Calculated properties

- Cu2CdSiS4 (No. 121): HSE calculated smallest direct gap 2.30 eV, calculated band gap with SOC 2.29 eV, calculated density 4.23 g/cm^3, energy above the lowest-energy combination of other phases -28 meV/atom; vs experiment: Cu2CdSiS4 (Pmn21): optical gap = 2.52 eV (at an unstated temperature, by diffuse reflectance spectroscopy); Cu2CdSiS4 (orthorhombic, Pmn21): density = 4.27 g/cm³ (X-ray density); Cu2CdSiS4 (wurtz-stannite, Pmn21): band gap = 2.45 eV (300 K, indirect)
- ZnBeSiO4 (R-3): HSE calculated smallest direct gap 5.98 eV
- ZnMnTe2 (R3m): HSE06+D3 calculated smallest direct gap 2.35 eV, calculated band gap with SOC 2.24 eV, calculated density 5.37 g/cm^3; vs experiment: ZnMnTe2 (alloy, F-43m): optical gap = 2.0 eV (UV-vis-NIR absorption edge)
- K2CuSiO4 (No. 29): HSE calculated smallest direct gap 3.14 eV